DFT results

Ca2AlGe2 [P4/mbm]; DFT (r2SCAN); formation enthalpy: -0.6 eV per atom
Cl$_7$Nb$_2$O [Fmm2, #42]; r²SCAN+rVV10; calculated minimum direct band gap: 1.41 eV
CaN$_2$Ta [R-3m, #166]; DFT-PBEsol; e-ph-limited resistivity at 300 K, minimised over current direction: 34.21 uOhm cm; resistivity anisotropy ρ$_{max}$/ρ$_{min}$: 1.74; ρ$_{ph}$(77 K) from Ziman's resistivity formula: 5.57 uOhm cm; phonon-limited TCR at 300 K: 0.41 % per K; τ$_{Drude}$(300 K): 4.1 fs; DFT-PBEsol intraband plasma frequency: 5.45 eV
SSiZr [P4/nmm, #129]; DFT (r2SCAN); calculated bandgap: 0.0 eV [measured: band gap 0 eV (tetragonal layered, metallic, no gap)]
Cu$_6$O$_{12}$Sr$_5$Th [P4/mmm, #123]; r²SCAN+rVV10; net spin moment: 0.0 μB/atom
AgCl$_4$Cs$_2$ [I4/mmm, #139]; r²SCAN+rVV10, for the best-conducting or the mean polarisation; energy ħω_pl of the lowest plasma resonance (highest-conductivity or mean polarisation): 1.53 eV
La2ScSi2 [P4/mbm]; r²SCAN+rVV10; formation enthalpy: -0.8 eV per atom
BrMg$_3$NO [R3m, #160]; r²SCAN+rVV10; D$_{calc}$: 3.61 g/cm^3; energy above the lowest-energy combination of other phases: 108 meV/atom; cohesive energy E$_c$: 4.16 eV per atom
PmTiSbO6 [P312]; PBEsol, quasi-harmonic to first order; CTE ∥ c at 300 K (PBEsol): 4.8 ×10⁻⁶ K⁻¹
B$_6$Os$_8$Y$_3$ [Fmmm, #69]; r²SCAN+rVV10; D$_{calc}$: 13.45 g/cm^3; energy above the lowest-energy combination of other phases: 50 meV/atom; cohesive energy E$_c$: 7.44 eV per atom; DOS at the Fermi level: 0.61 per eV per atom
NSe$_2$Ta$_2$ [P-3m1, #164]; r²SCAN, from the Fermi surface; average Drude plasma frequency: 3.89 eV
Cu7Sn [Fm-3m]; DFT (r2SCAN); formation enthalpy: 0.1 eV per atom
HoGa2 [P6/mmm]; DFT (r2SCAN); D$_{calc}$: 8.25 g/cm^3; energy above the lowest-energy combination of other phases: -67 meV/atom; DOS at the Fermi level: 0.35 per eV per atom
rhombohedral GaLaO$_3$ [R-3c, #167]; hybrid DFT (HSE06); calculated minimum direct band gap: 5.62 eV; D$_{calc}$: 7.25 g/cm^3; energy above the lowest-energy combination of other phases: 12 meV/atom [measured: GaLaO3 (Pnma): band gap 4.4 eV; GaLaO3 (perovskite, Pnma): density 7.208 g/cm³ (from unit-cell volume)]
AuP$_3$Si$_3$ [R3m, #160]; r²SCAN+rVV10; cell volume per atom: 20 Å³ per atom
Ru$_2$TaTb [Fm-3m, #225], temperature: 300, doping: 20; DFT (r2SCAN) (remark: 4f levels left out); n-type conductivity mass at 300 K and a doping level of 10²⁰ cm⁻³: 0.13 mₑ; Fermi surface complexity factor at 300 K for an electron concentration of 10²⁰ cm⁻³: 24.6; p-type conductivity mass at 300 K and a doping level of 10²⁰ cm⁻³: 0.18 mₑ; N$_v$*K* for holes (p = 10²⁰ cm⁻³, T = 300 K): 21.4
KP$_2$S$_6$Sb [P2$_1$, #4]; r²SCAN+rVV10, for one domain at 0 K; magnitude of d$_{33}$ along [001]: 0.0 pC/N
BaC4O4 [I41/a]; r²SCAN, of the electrons alone, at long wavelengths; refractive index: 1.788; birefringence magnitude: 0.364
cubic perovskite CsF$_3$Pb; hybrid DFT (HSE06); calculated minimum direct band gap: 3.87 eV
OSbTbZn [P4/nmm, #129]; DFT (r2SCAN); formation enthalpy: -1.9 eV per atom
GeHfTe$_3$ [P2$_1$/m, #11]; r²SCAN+rVV10; formation enthalpy: -0.6 eV per atom
Lu7Pd2Te2 [Imm2]; DFT (r2SCAN); mean absorption cross section per unit volume of a small sphere in water at wavelengths from 700 to 1350 nm: 6.5 μm² per μm³; mean absorption cross section per unit volume of a small sphere in water at wavelengths from 400 to 700 nm: 22.2 μm² per μm³
Ag$_2$RaRb$_4$Sr [R3m, #160]; r²SCAN+rVV10; cell volume per atom: 63 Å³ per atom
B2S3 [P1]; DFT (r2SCAN); cell volume per atom: 22 Å³ per atom [measured: B2S3 (P21/c): volume 20.04 Å³/atom (diffraction)]